Calculated properties

crystal & space group & case & theory & remark & highest zone-center phonon [cm-1] & experimental value \\
\hline
Ca$_{3}$Ba$_{2}$Ge & R$\bar{3}$m & - & PET-MAD-S 1.6 (machine-learned potential) & without LO-TO splitting & 210 & - \\
triclinic KBiIn2I5Cl & P1 & - & HSE06 & without LO-TO splitting & 184 & - \\
PtSnS$_{2}$TeSe & C2/m & -1.2% [010] uniaxial strain & r2SCAN+D3(BJ) & without LO-TO splitting & 313 & - \\
Zn$_{3}$HgSe$_{2}$Te$_{2}$ & P3m1 & +1.5% [11$\bar{2}$0] uniaxial strain & SevenNet-0+D3(BJ) (machine-learned potential) & without LO-TO splitting & 204 & - \\
Sc2CH2 & P-3m1 & - & r2SCAN+D3(BJ) & without LO-TO splitting & 1197 & - \\
Ga3P2Sb & I-4m2 & +2.4% biaxial strain in the (001) plane & PBEsol & without LO-TO splitting & 329 & Ga3P2Sb (alloy, F-43m): highest zone-centre phonon 335 cm⁻¹ (film, Raman scattering) \\
Rb2Ag2SeTe & P-6m2 & - & N12 & without LO-TO splitting & 153 & - \\
AlPt$_{2}$MgSr & I$\bar{4}$m2 & lattice fixed to that of CaMgPt$_{2}$Al & SevenNet-0 (machine-learned potential) & without LO-TO splitting & 308 & - \\
antifluorite Rb$_{2}$O & - & - & PBEsol & without LO-TO splitting & 176 & - \\
ordered NbW$_{0.5}$Mo$_{0.5}$ & Fm$\bar{3}$m & - & PBEsol & without LO-TO splitting & 249 & - \\
TlMgCsF$_{4}$ & I4mm & - & r2SCAN & without LO-TO splitting & 480 & - \\
ZrPt8 & I4/mmm & on the lattice of WPt8 & GFN1-xTB (tight binding) & without LO-TO splitting & 169 & - \\